Calculated properties

According to PBEsol+DMFT, Co₃IrGeSi₃ (R3) has a largest lasting moment of a d shell in the paramagnet of 0.087 μB, a largest instantaneous moment of a d shell of 1.333 μB and a mass enhancement of the quasiparticles of 1.282.
According to GGA-PBEsol, HgGa₂PbCl₄ (C2/m) has a bulk modulus of 22 GPa.
At the DFT-LDA level, HfScAu₈Zn₂ (P1̄) shows a density of states within about 0.4 eV of the Fermi level of 0.349 states/eV per atom.
According to HSE, SrN₂ (C2/c) has a density of states within about 0.2 eV of the Fermi level of 0.384 states/eV per atom.
According to MS1, Ti₃VSi₂ (Cmmm) (remark: doubtful: it includes the strain energy of another functional's geometry) has an energy of formation of -0.48 eV/atom.
At the GGA-PBEsol level, pseudobrookite-type Al₂TiO₅ (ε = +2% along [001], all other strain components zero) (remark: without LO-TO splitting) shows a top optical phonon of 855 cm-1.
At the HISS level, Hf3ZrTi2Au3Cu3 (Cmm2) (+2.4% uniaxial strain along [001]) shows a density of states within about 0.4 eV of the Fermi level of 0.411 states/eV per atom, an energy relative to the unstrained cell of 4.055 meV/atom and a uniaxial stress, positive in tension of 2.864 GPa.
At the rVV10 level, Ge₂As₂Te₅ (P3̄m1) (-2.25% axial strain in the [112̄0] direction) shows a lowest optical phonon at the zone centre (negative if imaginary) of -78.01 cm⁻¹.
According to AM05, Au2Ag5 (C2/m) (remark: doubtful: it includes the strain energy of another functional's geometry) has an energy of formation of -0.03 eV/atom.
According to evGW@r²SCAN, LaTiTaO6 (P-31c) has a theoretical smallest direct gap of 6.708 eV.
At the PET-OMAD-S (machine-learned potential) level, PbCd₂SeTe₂ (Cm) (+0.75% axial strain in the [010] direction) shows an energy relative to the unstrained cell of 0.171 meV/atom and a uniaxial stress, positive in tension of 0.213 GPa.
According to PET-OMat-S (machine-learned potential), InGa₃N₂As₂ (P3m1) has a lowest optical phonon at the zone centre (negative if imaginary) of 30.80 cm⁻¹.
At the PBEsol+D4 level, CsNaPH (P3m1) (under an applied pressure of 1 GPa) shows a static permittivity of 9.6.
In experiments on CuGaO2 (rhombohedral delafossite, R-3m), the highest zone-centre phonon is 729 cm⁻¹ (Raman spectroscopy). According to r²SCAN, 2H-CuGaO₂ (remark: without LO-TO splitting) has a top optical phonon of 767 cm-1.
At the HSE level, Cd₂HgS₂Te (Imm2) (under biaxial strain of +1.5% in the (010) plane) shows a volume of 29.0 Å³/atom.
According to TASK, Na₂CuPS₄ (I4̄) (remark: doubtful) has a hole mass (harmonic mean over directions) of 2.220 m_e.
At the rVV10 level, Hf₂PtS₂Se₄ (P3m1) (remark: doubtful: the gap is so narrow that the bands may be inverted) shows a hole mass (harmonic mean over directions) of 0.817 m_e.
Experiment gives unstrained BeO (P63mc) a band gap of 10.6 eV. At the r²SCAN-L level, BeO (P42/mnm) (+0.5% uniaxial strain along [001]) shows a theoretical smallest direct gap of 7.630 eV.
At the DFT-LDA level, HfWSe₄ (C2/m) (remark: doubtful: it includes the strain energy of another functional's geometry) shows an energy of formation of -0.76 eV/atom.
According to r²SCAN, Tl₂SBr₆ (Fm3̄m) has a theoretical band gap of 1.50 eV.
At the r²SCAN level, BeZn₃Te₃S (Cm) (remark: doubtful) shows a mean electron mass of 0.20 m_e.
At the GGA-PBEsol level, Zr₃Ta₃SiAs₂ (P6̄2m) shows an energy of formation of -0.75 eV/atom.
At the rev-vdW-DF2 level, TaNbMo₃ (R3m) shows a density of states within about 0.2 eV of the Fermi level of 0.535 states/eV per atom.
At the rVV10 level, CaTc₂O₈ (P3̄m1) (remark: without LO-TO splitting) shows a top optical phonon of 932 cm-1.
According to OFR2, ReMn₂Ga (Fm3̄m) has a density of states within about 0.2 eV of the Fermi level of 0.618 states/eV per atom and a mean Fermi velocity of 2.614 10⁵ m/s.
At the HSE level, Ti4N (Cmmm) shows a density of states within about 0.2 eV of the Fermi level of 0.326 states/eV per atom.
At the r²SCAN level, RbLiCd₃O₄ (Cm) (remark: without LO-TO splitting) shows a top optical phonon of 519 cm-1.
At the GGA-PBEsol level, BaCa₂C₃N₆ (C2/m) shows a volume of 15.9 Å³/atom.
At the GGA-PBEsol level, Ba₄GeP (P4/mmm) shows a bulk modulus of 27 GPa.
At the r²SCAN level, LaTlSe₂ (R3̄m) shows a mean electron mass of 1.30 m_e.
According to PET-OMat-S (machine-learned potential), FeAlGe (P4/nmm) has a volume of 14.4 Å³/atom.
According to GGA-PBEsol, Y₃PdGa₂ (P4/mmm) has a volume of 21.6 Å³/atom.